DFT results

Formula; Space group; Case; Functional; Remark; Result; experimental value
Hg2SSe; No. 8; -; DFT-PBEsol; -; volume 27.2 Å³/atom; -
Al2GaSiSr; No. 164; +2% uniaxial strain along [1-100]; DFT-r2SCAN; -; "lattice constant a 4.220 Å; lattice constant c 15.41 Å; density 3.397 g/cm³; mean distance to the nearest neighbour 2.691 Å; shortest distance from Al to its first shell of neighbours 2.551 Å; longest distance from Al to its first shell of neighbours 2.988 Å"; -
rock-salt InP; -; -; DFT (LDA); without LO-TO splitting; highest zone-center phonon frequency 179 cm-1; InP (zinc blende, F-43m): highest zone-centre phonon 302 cm⁻¹ (confocal micro-Raman)
CdMg2; No. 225; -; PET-OMAD-S (machine-learned potential); -; volume 24.9 Å³/atom; -
antiperovskite OSnSr3; -; -; DFT-r2SCAN; -; volume 27.3 Å³/atom; -
AlGaN2; P3m1; -1.5% uniaxial strain along [1-100]; DFT-PBE; -; mean transverse strain 0.361 %; -
CaO6SrZr2; No. 65; on the lattice of BaCaZr2O6; DFT-r2SCAN; -; "mean distance to the nearest neighbour 2.204 Å; mean distance from the Sr site to its 8 nearest neighbours 2.762 Å"; -
Al2InN4Y; No. 10; -; mBJ; -; computed band gap 2.49 eV; -
SSeSn; No. 1; -; HSEsol; -; computed smallest direct gap 1.600 eV; -
MoSeTe; -; 2D sheet, +1.2% biaxial strain in its plane; DFT (LDA); -; hole mass (harmonic mean over directions) 0.609 m_e; -
Cd3Mg3S5Se; No. 156; -; SevenNet-l3i5 (machine-learned potential); -; "shear modulus (Hill average) 16.43 GPa; Young's modulus (Hill average) 44.56 GPa; elastic constant C11 75.26 GPa; elastic constant C12 43.49 GPa; elastic constant C13 36.48 GPa; elastic constant C33 82.35 GPa"; -
HfO8TiZr2; No. 21; +2% biaxial strain in the (001) plane; DFT-r2SCAN; -; volume 13.7 Å³/atom; -